DFT results

compound; symmetry; case; functional; remark; result; measured
Mg2PCl(11-20); P3m1, no. 156; 7.9 Å thick film; HSE06@PBE; -; calculated band gap 2.29 eV; -
zinc-blende AlP; F-43m; (110) surface, 15.5 Å film; r2SCAN; -; ionization potential 6.01 eV; -
cubic SrF2(110); Fm-3m, no. 225; 4.1 Å thick film; HSE06@PBE; -; calculated smallest direct gap 7.862 eV; -
α-Bi2Pd; C2/m, no. 12; -; r2SCAN; -; density of states within about 0.2 eV of the Fermi level 0.347 states/eV per atom; -
LaSb2(110); Cmce, no. 64; 9.0 Å thick film; PBE; -; surface energy 0.79 J/m²; -
Ga2AlP2As; Cm, no. 8; -; PBEsol; -; calculated smallest direct gap 1.572 eV; -
AuCrO2(11-20); R-3m, no. 166; 7.6 Å thick film; PBE; doubtful: the gap is so narrow that the bands may be crossed or inverted; calculated band gap 0.05 eV; -
Ge3Si2C; Cm, no. 8; neutral vacancy on the Si sublattice (VSi) (next to 1 C), 36-atom simulation cell, with respect to the elemental phases; PET-MAD-S 1.6 (machine-learned potential); -; defect formation energy 2.22 eV; -
ordered PtGe0.25Si0.75; Pm, no. 6; -; SevenNet-0 (machine-learned potential); -; energy of formation -0.64 eV per atom; -
Sb2SeTe2; C2/m, no. 12; substitutional Cl impurity at the Te site (ClTe) (6-fold site), site fraction 1/12; PBE+D3(BJ); -; calculated gap between filled and empty levels 0.000 eV; -
tetragonal LiBO2; -; neutral O self-interstitial (O_i), periodic cell with 32 atoms; PBEsol; -; largest shift of a host atom 0.684 Å; -
Mn(111); Fm-3m, no. 225; 18.2 Å thick film; RPBE; doubtful; work function 4.70 eV; Mn (bcc): work function = 4.1 eV
SnSi2CGe2(100); I-4m2, no. 119; 5.5 Å thick film; PBEsol; -; "mean distance to the nearest neighbour 2.229 Å; distance between the film's outermost nuclei 4.972 Å; shortest distance between two atoms 1.865 Å"; -
GaAl2N3; P3m1, no. 156; -; PBE+D3(BJ); -; "calculated widest gap near the Fermi level 3.165 eV; calculated gap between filled and empty levels 3.165 eV"; GaAl2N3 (alloy, P63mc): band gap = 4.87 eV (film, optical transmittance and reflectance)
ordered Cd0.6Zn0.4S; Cm, no. 8; -; PBE; -; shortest distance between two atoms 2.356 Å; -
ordered PbHf0.5Ti0.5O3; Pmm2, no. 25; neutral Ti-on-Pb antisite (TiPb), periodic cell with 30 atoms; PBEsol; doubtful; largest spin moment on one atom 0.707 μB; -
HfZrO4; Pban; Ta substituting for Zr, 1 in 4; PBEsol; -; net spin moment of the cell 0.968 μB; -
TiWAl3Sn; Fdd2, no. 43; -; revTPSS; doubtful: it includes the strain energy of another functional's geometry; energy of mixing from TiWSn4 and TiWAl4 in the Fdd2 structure 46.46 meV/atom; -
SnGe2S3; P3m1, no. 156; -; PBEsol; -; volume 20.6 Å³ per atom; -
ordered CdSe0.8Te0.2(100); I-4m2, no. 119; 8.9 Å thick film; TPSS; doubtful: it includes the strain energy of another functional's geometry; surface energy 0.23 J/m²; -
ordered ScAuSn0.5Ge0.5; P-4m2, no. 115; substitutional Mg impurity at the Sc site (MgSc) (site 2 of 2), site fraction 1/8; r2SCAN; -; substitution energy 1.41 eV; -
BiTaSe4; P2/m, no. 10; 2D slab, 1L; PBE+D3(BJ); -; cleavage energy 0.44 J/m²; -
Ti5C2N3; R-3m, no. 166; -; PET-OMat-S (machine-learned potential); -; "shear modulus (Hill average) 174.2 GPa; Young's modulus (Hill average) 424.4 GPa; elastic constant C11 483.0 GPa; elastic constant C12 134.1 GPa; elastic constant C13 139.6 GPa; elastic constant C33 466.6 GPa"; "Ti5C2N3 (alloy, Fm-3m): Young's modulus = 459 GPa (298 K, sound velocity); TiC0.40N0.60 (alloy, Fm-3m): shear modulus = 199 GPa (296 K, surface Brillouin scattering)"
CoAl; -; (100) surface slab, roughly 8 angstroms thick, using the ordered phase's crystallographic axes, outermost aluminum atoms replaced by silicon; PBE; -; calculated band gap 0.00 eV; -
wurtzite Si0.5Ge0.5(11-20); P63mc, no. 186; 3.9 Å film with H-terminated surfaces; PBE; -; "distance between the film's outermost nuclei other than H 1.920 Å; shortest distance between two atoms other than H 2.402 Å"; -
SnSi2C3; Cm, no. 8; -; PBE; -; "lattice constant a 16.98 Å; lattice constant b 3.260 Å; lattice constant c 5.676 Å"; -
δ-Al3Ni2(0001); -; 19.6 Å thick film; r2SCAN; -; density of states within about 0.2 eV of the Fermi level 0.242 states/eV per atom; -
B2NP; R3m; (11-20) surface, 8.7 Å film; LDA; doubtful: it includes the strain energy of another functional's geometry; surface energy 0.79 J/m²; -
HfTiN(100); Pmn21, no. 31; 6.3 Å thick film; PBE+rVV10L; -; density of states within about 0.2 eV of the Fermi level 1.014 states/eV per atom; -
matlockite-type SrFBr(100); P4/nmm, no. 129; 10.4 Å thick film; PBEsol; -; surface energy 0.48 J/m²; -
ordered ScAl0.5Ga0.5O3; R3, no. 146; -; PBE; -; mean electron mass 0.61 electron masses; -
AlBNP(010); Cm, no. 8; 4.6 Å thick film; r2SCAN; -; work function 4.35 eV; -